Calculated properties

| formula | symmetry | system | theory | result | measured |
|---|---|---|---|---|---|
| Li2MgTi3O8 | R-3m | - | r2SCAN meta-GGA | energy of formation -3.07 eV/atom | - |
| K2NiCl6 | Fm-3m | - | r²SCAN+rVV10 | volume 23.5 Å³/atom | - |
| VMo3O6 | R3 | - | r2SCAN meta-GGA | net moment 0.00 μB/atom | - |
| TlBi2CuTe4 | Cmc2_1 | - | HSE06 hybrid DFT | theoretical band gap 0.77 eV | - |
| hexagonal YAlO3 | P63/mmc | - | r2SCAN meta-GGA | density 4.63 g/cm³; energy above competing phases 113 meV/atom; cohesive energy 6.77 eV/atom | YAlO3 (perovskite, Pnma): density 5.35 g/cm³ (from unit-cell volume) |
| ordered AgTe0.5S1.5 | Cc | - | DFT (PBE) | volume 24.7 Å³/atom | volume 22.90 Å³/atom (diffraction) |
| Ra2PbPoO6 | C2/m | - | HSE06 hybrid DFT | volume 16.7 Å³/atom | - |
| 3C-SiC | F-43m | - | AFQMC on the volume (against r²SCAN) | correction by AFQMC to the volume 0.3 % | - |
| calcite-type AlBO3 | R-3c | gap: HSE06, wavelength: 589, thickness: 500 | an independent-particle absorption spectrum (r²SCAN, shifted to HSE06's gap) | theoretical height of the onset of absorption above the band gap 0.59 eV; spread of the onset of absorption between polarisations 0.11 eV; absorption coefficient at 589 nm 0.00 per μm; limiting solar efficiency of a film 500 nm thick 0.0 %; Abbe number 92.9 | - |
| CaNiBi | Pnma | no spin | r2SCAN meta-GGA | density 7.73 g/cm³; cohesive energy 3.51 eV/atom; states at Fermi level 0.57 per eV per atom | - |
| FeF3 | P6322 | - | r2SCAN meta-GGA | lead of the best altermagnetic order over the best other 50.6 meV per magnetic atom; mean altermagnetic splitting 0.075 eV; largest altermagnetic splitting 0.34 eV | - |
| potassium amide | P2_1/m | - | r2SCAN meta-GGA | energy of formation -0.42 eV/atom | formation enthalpy -128.9 kJ/mol (single crystal, 298 K) |
| MgFe2O3 | P-3m1 | - | HSE06 hybrid DFT | energy of formation -1.93 eV/atom | - |
| Zr2CrH6 | I4/mmm | - | r2SCAN meta-GGA | density 5.24 g/cm³; energy above competing phases 7 meV/atom; cohesive energy 3.63 eV/atom; states at Fermi level 0.17 per eV per atom | - |
| TaOs4Ir3 | P-6m2 | - | r2SCAN meta-GGA | energy of formation -0.22 eV/atom | - |
| Zr2Co4AlSn | P4/mmm | - | DFT (PBE) | volume 14.8 Å³/atom | - |